Task: estimate the PBE0 result for ordered Al0.5In0.5As0.25Sb0.75 [No. 38] (remark: doubtful: it includes the strain energy of another functional's geometry).
Answer: ΔE_mix vs. Amm2 Al4AsSb3 and Amm2 In4AsSb3 4.564 meV atom⁻¹

Q: What does PBEsol give for the (11-20) face of C2HfNb [No. 166] (9.7 Å thin film) (remark: doubtful: it includes the strain energy of another functional's geometry)?
A: The surface energy is 3.63 J/m².

Task: estimate the PBEsol result for the point defect v_{Ti}^{×} (site 1 of 3) in HfN3Ti2 [No. 10] (24-atom host supercell, chemical potentials taken from the elemental phases) (remark: doubtful: it includes the strain energy of another functional's geometry).
Answer: ΔE_f 3.06 eV

Task: estimate the LDA result for GdCl3 [P63/m].
Answer: highest spin moment of any atom 7.077 Bohr magnetons

Q: What does r2SCAN give for P substituting for As in cubic BAs [F-43m] (1 in 27)?
A: The cell length a is 4.777 Å, the mean distance between the dopant and its 4 nearest neighbours is 1.995 Å and the ΔV/V (per-atom volumes) is -0.594 %.

Q: What does PBE give for Cs2PdI2F4 [C2/m]?
A: The closest atom–atom distance is 1.977 Å.

Q: What does PBEsol give for the (11-20) face of α-trimagnesium dibismuthide (9.3 Å thin film)?
A: The surface energy is 0.52 J/m².

Q: What does PBE give for a neutral Al vacancy (next to 3 P and 1 Sb) in Al3PAsSb [P3m1] (24-atom cell) (remark: doubtful: the moment doesn't fit the electron count, so bands are partly filled on this k-mesh)?
A: The total spin magnetic moment of the cell is 0.669 Bohr magnetons and the highest spin moment of any atom is 0.058 Bohr magnetons.

Task: estimate the optB88-vdW result for MgZr [No. 166].
Answer: density of states N(E) averaged over approximately E_F ± 0.2 eV 0.583 states/eV per atom and average electron speed at the Fermi level 4.330 10⁵ m/s

Task: estimate the r2SCAN result for the (1 0 0) face of rutile-type silicon dioxide (8.5 Å thin film).
Answer: calculated band gap 5.62 eV
As measured, bulk SiO2 (P42/mnm) has an optical gap of 8.75 eV (single crystal, 290 K, optical absorption threshold).

Q: What does PBE give for the point defect Si_{W}^{×} in Si6TaW2 [No. 69] (27-atom host supercell, chemical potentials taken from the elemental phases)?
A: The ΔE_f is 3.72 eV.

Task: estimate the PBE+D3(BJ) result for an isolated sheet of CO2V2 [No. 119] (1-layer).
Answer: ⟨d_NN⟩ 1.819 Å, height difference Δz between the highest and lowest atoms 4.214 Å and cell length a 3.079 Å

Q: What does MACE-MPA-0 (machine-learned potential) give for Au3Mn3Sn2 [No. 38]?
A: The Hill shear modulus is 13.94 GPa, the Hill-averaged Young's modulus is 39.32 GPa, the highest Γ-point phonon frequency of the simulation cell is 171.1 cm^-1, the Poisson's ratio ν_H in the Hill approximation is 0.411, the longitudinal sound velocity v_l (polycrystalline) is 2.839 km/s and the shear sound speed (polycrystalline) is 1.105 km/s.

Task: estimate the PBE+D3(BJ) result for an isolated sheet of BiSbTe3 [No. 11] (2-layer).
Answer: energy of cleavage 0.47 J/m²

Q: What does LDA give for a sheet of PbSn2O3 [Pmmn] (1 layer)?
A: The calculated E_g^dir is 2.686 eV.

Q: What does PBE give for Zn substituting for Ga in In3GaO6 [R3] (1 in 4)?
A: The cell length a is 5.466 Å, the unit-cell edge length c is 14.48 Å, the mean distance between the dopant and its 6 nearest neighbours is 2.132 Å and the ΔV/V (per-atom volumes) is 0.662 %.

Q: What does PET-OMat-S (machine-learned potential) give for TaSiC2 [P63mc]?
A: The C44 is 44.16 GPa.

Task: estimate the PBEsol result for a (0001)-oriented slab of Ag3Au (slab thickness of about 9 Å).
Answer: work function 4.68 eV

Task: estimate the optB88-vdW result for a neutral Ta-on-Sn antisite in TaSnS4 [P2/m] (24-atom cell).
Answer: density of states N(E) averaged over approximately E_F ± 0.4 eV 0.299 states/eV per atom

Q: What does PBE give for the point defect Si_{As} (site 1 of 2) in As2Br3Cu6P3 [No. 146] (1-in-4 replacement) (remark: doubtful: the moment doesn't fit the electron count, so bands are partly filled on this k-mesh)?
A: The total spin magnetic moment of the cell is 0.899 Bohr magnetons and the highest spin moment of any atom is 0.069 Bohr magnetons.

Q: What does r2SCAN give for the point defect Ti_{V} in C15 HfV2 (1-in-16 replacement) (remark: doubtful)?
A: The density of states N(E) averaged over approximately E_F ± 0.4 eV is 1.850 states/eV per atom.

Q: What does PBE give for BaSrH3NO6 [P-6]?
A: The average ε_∞ is 2.824.

Task: estimate the r2SCAN result for the (11-20) face of AlCSiTa [No. 160] (7.6 Å thin film).
Answer: ⟨d_NN⟩ 2.124 Å, vertical distance between the film's topmost and bottommost nuclei 6.498 Å and closest atom–atom distance 1.988 Å

Task: estimate the PBE result for the (1 1 1) face of L12 Fe3Pt [No. 221] (4.2 Å thin film).
Answer: density of states N(E) averaged over approximately E_F ± 0.2 eV 1.148 states/eV per atom and highest spin moment of any atom 2.983 Bohr magnetons

Task: estimate the PET-MAD-S 1.6+D3(BJ) (machine-learned potential) result for BiSb3Se2Te4 [No. 160].
Answer: C44 21.94 GPa and Poisson's ratio ν_H in the Hill approximation 0.265

Q: What does LAK give for BaPd2PSb [Cm]?
A: The density of states N(E) averaged over approximately E_F ± 0.4 eV is 0.351 states/eV per atom.

Q: What does PBEsol give for the (10-10) face of manganese(II) selenide [No. 194] (9.8 Å thin film) (remark: not the ground state)?
A: The calculated band gap is 0.00 eV.
Experimentally, bulk MnSe (NaCl type, Fm-3m) has a band gap of 2.5 eV.

Task: estimate the PET-OMat-S (machine-learned potential) result for N6Nb2Ta3V [No. 174].
Answer: C44 160.2 GPa, highest Γ-point phonon frequency of the simulation cell 662.9 cm^-1, ΔE_mix vs. P-6 TaNbN2 and P-6 TaVN2 16.43 meV atom⁻¹, Poisson's ratio ν_H in the Hill approximation 0.272, longitudinal sound velocity v_l (polycrystalline) 6.811 km/s and shear sound speed (polycrystalline) 3.813 km/s

Q: What does r2SCAN+D4 give for a neutral Mg vacancy in MgAl2SiO6 [P-3m1] (40-atom cell, from the pure elements) (remark: doubtful: it includes the strain energy of another functional's geometry)?
A: The ΔE_f is 10.03 eV.

Task: estimate the PBE result for the (0 1 0) face of HfN2Nb [No. 12] (4.6 Å thin film).
Answer: ⟨d_NN⟩ 2.065 Å, vertical distance between the film's topmost and bottommost nuclei 3.019 Å and closest atom–atom distance 1.994 Å

Task: estimate the WC result for GeHfO6Zn2 [No. 146].
Answer: hole effective mass (harmonic mean over directions) 3.523 m₀ and ΔE_mix vs. R3c ZnHfO3 and R3c ZnGeO3 -6.217 meV atom⁻¹

Q: What does PBEsol give for the (11-20) surface of wurtzite GaP [P63mc] (7.7 Å film)?
A: The ionisation energy is 5.54 eV.
As measured, GaP (F-43m) has an ionisation energy of 6 eV (approximate).